DFT results

With MACE-MPA-0 (machine-learned potential), we obtain for NaSn3 (Pm-3m) (+2.4% uniaxial strain along [001]) an elastic strain energy of 1.412 meV per atom and a stress along the uniaxial loading direction (positive for tension) of 0.716 GPa.
When Ni3Sn2S2 (R-3m) is measured, the volume is 16.19 Å³/atom (diffraction). Calculations on shandite-type Ni3Sn2S2 (R-3m) with PET-MAD-S 1.6 (machine-learned potential) yield a volume per atom of 16.4 Å3/atom.
With PBEsol, we obtain for stannite Cu2CdGeSe4 (I-42m, No. 121) ((110)-plane biaxial strain: +0.75%) a volume per atom of 22.9 Å3/atom.
With SCAN, we obtain for Cd3SnS2Se2 (P3m1) an electron band mass of 0.24 m_0.
With PBE, we obtain for monoclinic Cu2BiSbS4 (P2_1/m, No. 11) ([010] axis strained uniaxially by +2.4%) an orientationally averaged effective hole mass (harmonic average) of 2.932 m_0, an elastic strain energy of 2.408 meV per atom and a stress along the uniaxial loading direction (positive for tension) of 1.522 GPa.
With PET-OMAD-S (machine-learned potential), we obtain for T2-MgAl2C2 (P-3m1, No. 164) a formation energy of -0.08 eV/atom.
When Au (Fm-3m) is measured, the bulk modulus is 166 GPa (approximate). Calculations on Au (Fm-3m) with LDA yield a bulk modulus of 195 GPa.
Calculations on hexagonal ZnSiN2 (P-6m2, No. 187) with LDA (remark: without LO-TO splitting) yield a highest phonon wavenumber at q = 0 (without LO–TO splitting) of 754 1/cm.